DFT results

According to DFT-r2SCAN, rhombohedral NiPdPt2Sc4 (R-3m) has an E_form of -1.04 eV/atom.

At the DFT-r2SCAN level, tetragonal GaMn2NRu (P4/mmm) shows a mean density of states in a window of roughly ±0.2 eV centred on E_F of 0.742 states/eV per atom, an electron spin polarization in an energy window around E_F of -21.47 % and a largest single-site spin moment (m_max) of 3.360 μB.

According to GAM, orthorhombic Hg4Se4TeZn (Imm2) ((001) in-plane biaxial strain of -2%) has an E(ε) − E(0) of 3.298 meV atom⁻¹ and a ⟨σ_∥⟩ (tension positive) of -0.773 GPa.

According to rev-vdW-DF2, trigonal PtS4Ti (P-3m1) has a mean density of states in a window of roughly ±0.4 eV centred on E_F of 0.247 states/eV per atom.

At the r2SCAN+D3(BJ) level, orthorhombic selenious anhydride (Pmc2_1) (ε_biax = +2% in the (010) plane, all other strains zero) shows a strong-absorption onset (α = 10 μm⁻¹) of 4.382 eV, a R at 589 nm of 13.29 %, a refractive index n (λ = 589 nm) of 2.147, an optical constant k at λ = 589 nm of 0.000, a refractive index n (λ = 193 nm) of 1.998 and an optical constant k at λ = 193 nm of 1.424. As measured, unstrained SeO2 (P42/mbc) has a refractive index of 1.76 (at 589 nm).

At the PET-OMat-S (machine-learned potential) level, cubic Br6NbV (Fm-3m) (at a pressure of 1 GPa) shows a volume of 34.2 Å³/atom.

According to DFT (LDA), L10 CoPt (P4/mmm) (-2.25% biaxial strain in the (001) plane) has a volume of 12.3 Å³/atom. As measured, unstrained CoPt (P4/mmm) has a volume of 13.34 Å³/atom (diffraction).

At the GLLB-SC level, monoclinic BrCINPPb2 (Pm) shows a calculated energy band gap of 2.96 eV.

According to DFT-r2SCAN, Cu2Sc2Se2TeS (P1) has a density ρ of 5.253 g/cm^3, an avg. NN distance r_NN of 2.454 Å, a unit cell dimension a of 4.156 Å, a lattice parameter b of 6.365 Å, a lattice parameter c of 7.363 Å and an average of the 4 shortest interatomic distances from the Sc site of 2.646 Å.

According to PBE+U, tetragonal AgF4KMn (P4/mmm) has a volume of 16.4 Å³/atom.

At the DFT-r2SCAN level, B1 zinc(II) sulfide ((001) in-plane biaxial strain of -0.8%) shows a strong-absorption onset (α = 10 μm⁻¹) of 2.990 eV, a R at 589 nm of 27.86 %, a refractive index n (λ = 589 nm) of 3.236, an optical constant k at λ = 589 nm of 0.000, a refractive index n (λ = 193 nm) of 1.814 and an optical constant k at λ = 193 nm of 2.463. In the lab, unstrained ZnS (cubic, F-43m) shows a refractive index of 2.35 (at 633 nm, bulk, mean index).

At the DFT (LDA) level, cubic GeMn3 (Pm-3m) ([001] axis strained uniaxially by -3%) shows a mean density of states in a window of roughly ±0.2 eV centred on E_F of 1.173 states/eV per atom, a ⟨v_F⟩ of 1.892 10⁵ m/s, an electron spin polarization in an energy window around E_F of 62.79 % and a largest single-site spin moment (m_max) of 1.579 μB. Measurements on unstrained GeMn3 (hexagonal, breathing kagome, P63/mmc) find an ordered moment of 2.2 μB (for Mn, 10 K, polarized neutron diffraction).